First-principles data

crystal & space group & measured & method & optical dielectric constant calculated with r2SCAN \\
\hline
Pb2SeS & R-3m & - & DFT-r2SCAN & 15.86 \\
akimotoite (MgSiO3) & R-3 & MgSiO3 (Pbca): electronic permittivity = 2.76 (along a, 60 K, polarised infrared reflectance) & DFT-r2SCAN & 3.00 \\
BaAlBO4 & Pna2_1 & - & DFT-r2SCAN & 3.06 \\
lithium aluminum rhodium sulfide (Li2AlRhS4) & P2/c & - & DFT-r2SCAN & 7.59 \\
chalcopyrite CuAlS2 & - & - & DFT-r2SCAN & 5.99 \\
barium gold tin sulfide (BaAu2SnS4) & C222_1 & - & DFT-r2SCAN & 6.70 \\
strontium nickel hydride (Sr2NiH4) & Pnma & - & DFT-r2SCAN & 6.61 \\
cesium barium chloride (CsBaCl3) & Pnma & - & DFT-r2SCAN & 2.65 \\